Calculated properties

## Zr5Y2O13 (P1)
DFT-PBE results
calculated direct gap E_g^dir: 3.97 eV

## Cu4NaS4 (P-3m1)
r²SCAN+rVV10 results
V/N: 17.1 Å³/atom

## Pt4Fe5Y (Cmmm)
DFT-r2SCAN results
ρ_calc: 12.86 g/cc
ΔE vs. competing phases: 118 meV atom⁻¹
E_coh: 5.42 eV atom⁻¹
DOS at E_F: 0.67 per eV per atom

## Hf2Br6Cl (C2), gap: HSE06, wavelength: 589, thickness: 500
r²SCAN+rVV10 with independent particles and HSE06's gap, where absorption reaches 1 per μm results
remark: by direct transitions alone, 0.06 eV above the indirect gap
photon energy at which the absorption coefficient reaches 1 μm⁻¹: 1.70 eV

## alpha-BeCl2 (Ibam)
r²SCAN+rVV10 results
V/N: 21.7 Å³/atom
experiment: volume 22.58 Å³/atom (diffraction)

## H2S (Pbcm)
r²SCAN+D4 results
V/N: 14.4 Å³/atom
experiment: H2S (P42): volume 15.50 Å³/atom (diffraction)

## CdNaRbO2 (Pnma)
DFT-r2SCAN results
magnetic moment: 0.00 μB/atom

## ordered Sr0.5Ca0.5Rh2As2 (P4/mmm), treated as non-magnetic
DFT-r2SCAN results
V/N: 19.2 Å³/atom

## Ga4Ir4Ca (I4/mmm)
DFT-r2SCAN results
modulus of rigidity (G): 62 GPa
Young modulus: 166 GPa

## Mn2Co2B (Ibam)
DFT-r2SCAN results
E_form: -0.04 eV atom⁻¹

## half-Heusler RuTiSb
DFT-r2SCAN results
magnetic moment: 0.28 μB/atom

## Hf2GeO6 (C2/c)
DFT-PBE results
E_form: -2.77 eV atom⁻¹

## FeNiS2 (Pccm)
r²SCAN+rVV10 results
E_form: -0.45 eV atom⁻¹

## Y2SbO2 (I4/mmm)
DFT-r2SCAN results
magnetic moment: 0.00 μB/atom

## MgNd2SiO6 (P2_1/c)
DFT-PBE results
E_form: -3.06 eV atom⁻¹

## LiFeC2N4 (Pnnm)
PBE, unrelaxed results
PBE average altermagnetic splitting: 0.083 eV
maximum altermagnetic spin splitting (PBE): 0.46 eV
degree of spin polarisation of a current flowing in the optimum direction at the PBE level: 31 %
maximum site-resolved magnetic moment calculated with PBE: 3.35 μB